1T-HfSe2 in P-3m1, -1.5% uniaxial strain along [11-20] by PET-OMat-S+D3(BJ) (machine-learned potential) => volume per atom 24 Å^3/atom
RuCoIrSi6 in I4mm by MACE-MPA-0 (machine-learned potential) => volume per atom 15 Å^3/atom
Pt4Ni2Ge2Si in Amm2, (001) plane strained biaxially by -2% by DFT-PBEsol => volume per atom 14 Å^3/atom
Hf2Pb3C3Sn2 in R3m, P = 2 GPa by PET-OMAD-S (machine-learned potential) => volume per atom 20 Å^3/atom
Au3Se2 in P4mm by DFT-PBEsol => volume per atom 21 Å^3/atom
InI in Cmcm by DFT-PBEsol => volume per atom 35 Å^3/atom; vs measured: volume 37.20 Å³/atom (diffraction)
Li2TbMn6Cu3 in Ama2 by DFT-PBE => volume per atom 15 Å^3/atom
CdAg2Sn in F-43m by PET-OMat-S (machine-learned potential) => volume per atom 21 Å^3/atom